First-principles data

* Na2PdH6 (sodium palladium hydride) (space group Fm-3m, no. 225), +1% uniaxial strain along [001]: MS0 atomic volume 10.5 Å^3/atom
* ordered CuGaSe0.5Te1.5 (space group C2, no. 5), -2.4% biaxial strain in the (001) plane: HSE06 atomic volume 25.5 Å^3/atom
* AlAsSnSe (space group P3m1): r²SCAN+D3(BJ) atomic volume 27.1 Å^3/atom
* Ti4WRu (space group P4/mmm): r2SCAN atomic volume 15.8 Å^3/atom
* SnPb3 intermetallic (space group P-4m2, no. 115): PET-MAD-S 1.6 (machine-learned potential) atomic volume 39.8 Å^3/atom
* MgTi2O4 (space group Fd-3m), +2% biaxial strain in the (110) plane: TM atomic volume 11.1 Å^3/atom
* calcium zirconate (space group R3c, no. 161): LDA atomic volume 12.7 Å^3/atom; vs experiment: CaZrO3 (Pm-3m): volume = 12.99 Å³/atom (diffraction)
* In3Sn intermetallic (space group I4/mmm, no. 139): BEEF-vdW atomic volume 28.7 Å^3/atom
* Sn2HfGeN4 (space group Cm, no. 8), +1% uniaxial strain along [010]: PBEsol atomic volume 15.3 Å^3/atom
* Mg2HgZn2Se5 (space group R3m): r²SCAN+D3(BJ)+SOC atomic volume 25.0 Å^3/atom
* Sc4SbTe4 (space group C2/m, no. 12), -1% uniaxial strain along [001]: HSE06 atomic volume 27.5 Å^3/atom
* rubidium (space group Im-3m, no. 229): BEEF-vdW atomic volume 93.8 Å^3/atom; vs experiment: volume = 88.70 Å³/atom (90 K, diffraction)
* BSi2As (space group I-42d, no. 122), at 3 GPa: vdW-DF3-opt2 atomic volume 16.0 Å^3/atom
* BeCd3TeS3 (space group R3m, no. 160): HSE12 atomic volume 24.2 Å^3/atom
* K2YInO4 (potassium yttrium indium oxide) (space group P2/m, no. 10): SevenNet-0 (machine-learned potential) atomic volume 15.9 Å^3/atom
* Ti2Ta2Cr intermetallic (space group P-1, no. 2): PBEsol atomic volume 15.8 Å^3/atom
* TaNbMo2P4 (space group Pmm2): PBEsol atomic volume 14.8 Å^3/atom
* silica (space group C2221, no. 20), +3% uniaxial strain along [001]: PET-MAD-S 1.6 (machine-learned potential) atomic volume 15.3 Å^3/atom; vs experiment: unstrained SiO2 (C2221): volume = 15.08 Å³/atom (diffraction)
* MgInGa4S8 (magnesium indium gallium sulfide) (space group F-43m, no. 216), -3% uniaxial strain along [111]: r2SCAN atomic volume 19.8 Å^3/atom
* K2CuAuO4 (potassium copper gold oxide) (space group Amm2, no. 38): MACE-MPA-0+D3(BJ) (machine-learned potential) atomic volume 18.5 Å^3/atom
* Mg2LaHgP3 (magnesium lanthanum mercury phosphide) (space group P63/mmc, no. 194), +2.4% uniaxial strain along [11-20]: CHGNet 0.3.0 (machine-learned potential) atomic volume 24.2 Å^3/atom
* Ba2Li (space group I4/mcm): LDA atomic volume 44.2 Å^3/atom
* Sr3Mg2Cu2As4 (strontium magnesium copper arsenide) (space group P-3m1, no. 164): r2SCAN atomic volume 23.4 Å^3/atom
* Ru2CuAl3 intermetallic (space group Cmmm, no. 65), at 5 GPa: PET-OMAD-S (machine-learned potential) atomic volume 12.6 Å^3/atom